Q: What does DFT (r2SCAN) give for Y₄Pt₄GaSn (P4/mnc, #128)?
A: The density is 10.20 g/cm3, the mean distance to the closest neighbouring atom is 2.859 Å, the lattice parameter along the a axis is 7.677 Å and the unit cell dimension c is 7.318 Å.

Q: What does DFT (r2SCAN) give for ZrMn₂Pd₉ (P4/mmm, #123) (+1.2% uniaxial strain along [100])?
A: The electronic DOS in a window of about ±0.4 eV centered on the Fermi energy is 0.627 states/eV per atom, the spin polarization around the Fermi energy is -9.25 % and the maximum atom-resolved spin moment is 4.202 Bohr magnetons.

Q: What does DFT (r2SCAN) give for Co₆NiTa₂V₂ (P3m1, #156)?
A: The electronic DOS in a window of about ±0.4 eV centered on the Fermi energy is 0.869 states/eV per atom.

Task: estimate the rVV10 result for C₆H₁₁NO₂ (P1̄, #2) (+1.5% uniaxial strain along [010]).
Answer: cell volume per atom 7.7 Å³ per atom
When unstrained C6H11NO2 (P-1) is measured, the volume is 8.07 Å³/atom (293 K, diffraction).